DFT results

Compound & Symmetry & Method & Average volume per atom [Å³ per atom] & observed \\
\hline
geikielite (magnesium metatitanate) & #148 & r2SCAN & 10.2 & volume = 10.25 Å³/atom (diffraction) \\